PET-MAD-S 1.6 (machine-learned potential) run on PbLiF3 (Pm-3m) finished: average volume per atom = 11.6 A^3/atom
r2SCAN run on Ni3O (P6322) (remark: doubtful) finished: average volume per atom = 10.4 A^3/atom
PBEsol run on ZnKAs (P-6m2) finished: average volume per atom = 26.0 A^3/atom; vs observed: ZnKAs (P63/mmc): volume 26.43 Å³/atom (diffraction)
PBE+rVV10L run on VTaN2 (Pmm2) finished: average volume per atom = 9.8 A^3/atom